InAl4AsSb4 (R3m, #160), (11-20)-oriented surface, 8.7 Å thin film
functional: SevenNet-l3i5 (machine-learned potential)
surface energy σ: 0.4 J m⁻²

rock-salt InAs (Fm-3m), Ag substituting for In, 1 in 16
functional: r2SCAN
cell length a: 5.676 angstrom
mean dopant–neighbour distance over the 6 closest atoms: 2.785 angstrom
volume change per atom: -0.423 %

Nb2Ni2GeSi (Pmc21), (110) surface, 9.8 Å film
functional: HSE12s
WF: 3.5 eV

D011 nickel trialuminide, Zn at the Ni position, on 1 of 8 sublattice sites
functional: MS1
remark: doubtful
density of states N(E) averaged over approximately EF ± 0.4 eV: 0.274 states/eV per atom

MnAl4 (I4/m)
functional: PBEsol
density of states N(E) averaged over approximately EF ± 0.2 eV: 0.516 states/eV per atom
degree of spin polarisation around EF: -28.36 %
largest local magnetic moment (spin contribution): 1.439 μB

Ti2Te3 (C2/m), (100) surface, 6.0 Å film
functional: r2SCAN
average nearest-neighbor distance ⟨dNN⟩: 2.737 angstrom
distance between the top and bottom atomic planes of the slab: 3.733 angstrom
minimum interatomic distance: 2.679 angstrom

BaSrCaFeO6 (F-43m, #216)
functional: MS-B86bl
density of states N(E) averaged over approximately EF ± 0.4 eV: 0.373 states/eV per atom
degree of spin polarisation around EF: -85.69 %
largest local magnetic moment (spin contribution): 2.306 μB

TiCuAl (P-6m2, #187)
functional: PET-OMat-S (machine-learned potential)
mean atomic volume: 15 A^3/atom

SnSi6C7 (R3, #146)
functional: M06-HF
theoretical widest band gap in the vicinity of the Fermi level: 7.186 eV
theoretical E_LUMO − E_HOMO: 7.186 eV

ZrTiPdIn (P4mm, #99), (1 1 0)-oriented surface, 10.6 Å thin film
functional: r2SCAN
surface energy σ: 1.4 J m⁻²

MgCd2S3 (P-3m1, #164), (10-10)-oriented surface, 9.8 Å thin film
functional: r2SCAN
surface energy σ: 1.0 J m⁻²

Pb2SeTe (C2/m, #12)
functional: r2SCAN+rVV10
theoretical minimum direct band gap: 0.827 eV
lab value: PbSe0.5Te0.5 (alloy, Fm-3m): band gap 0.3 eV (300 K, optical gap)

Sr2SnS3 (C2/c, #15)
functional: HSE06
theoretical bandgap: 2.5 eV

Pt7Ag6 (R-3m, #166), (10-11)-oriented surface, 4.5 Å thin film
functional: HSE06
theoretical bandgap: 0.0 eV

CuV2O6 (copper metavanadate) (P-1, #2), (1 1 0)-oriented surface, 6.4 Å thin film
functional: PBEsol
average nearest-neighbor distance ⟨dNN⟩: 1.700 angstrom
distance between the top and bottom atomic planes of the slab: 5.183 angstrom
minimum interatomic distance: 1.639 angstrom

Ba3LaMg10Si6 (I4mm, #107)
functional: MACE-MPA-0 (machine-learned potential)
bulk modulus: 45 GPa